Computed values

[rSCAN] ZrS2 [P6_3mc], under biaxial strain of -4.5% in the (0001) plane: calculated minimum direct band gap = 1.785 eV
[MS-B86bl] wurtzite CdSe, uniaxial strain ε = +1.5% along [11-20]: calculated minimum direct band gap = 0.866 eV; vs experiment: unstrained CdSe (P63mc): band gap 1.7 eV (300 K)
[TM] Li3PSe4 [I-42m]: calculated minimum direct band gap = 2.150 eV
[B3LYP] Sc2InN3 [I4/mmm], under biaxial strain of +0.75% in the (001) plane: calculated minimum direct band gap = 2.084 eV
[GLLB-SC] cubic KTaO3, starting from the Pm-3m structure: calculated minimum direct band gap = 4.974 eV; vs experiment: smallest direct gap 4.35 eV (single crystal, spectroscopic ellipsometry)
[hybrid DFT (HSE06)] TlS3Cl [R3m]: calculated minimum direct band gap = 2.937 eV
[HISS] HfSnS2Se2 [C2/m]: calculated minimum direct band gap = 1.627 eV
[HSE12s] Pt4S3Se5 [P3m1], biaxially strained by +3% in the (0001) plane, cell otherwise fixed: calculated minimum direct band gap = 0.923 eV
[HSE12s] Rb2KTeH [P4/mmm]: calculated minimum direct band gap = 3.387 eV
[LMBJ] SiGe [Imm2], at 1 GPa: calculated minimum direct band gap = 0.866 eV
[AM05] SnGeSi2O8 [Cmm2]: calculated minimum direct band gap = 2.531 eV
[SCAN] Ga5Al3Sb4As4 [Amm2], -1.5% uniaxial strain along [100]: calculated minimum direct band gap = 0.326 eV
[optPBE-vdW] In3AlP2As2 [Amm2], uniaxial strain ε = +1.5% along [001]: calculated minimum direct band gap = 0.183 eV
[hybrid DFT (HSE06)] ScVO4 [P2/c], uniaxial strain ε = -2.4% along [010]: calculated minimum direct band gap = 3.574 eV; vs experiment: unstrained ScVO4 (I41/amd): optical gap 3.49 eV (77 K, lowest band of the luminescence excitation spectrum)
[LDA (VWN)] SnSi3 [Cmcm]: calculated minimum direct band gap = 0.360 eV
[hybrid DFT (HSE06)] AlAs [P4_2/mnm]: calculated minimum direct band gap = 2.294 eV; vs experiment: AlAs (zincblende, F-43m): smallest direct gap 3.14 eV (300 K, transmission)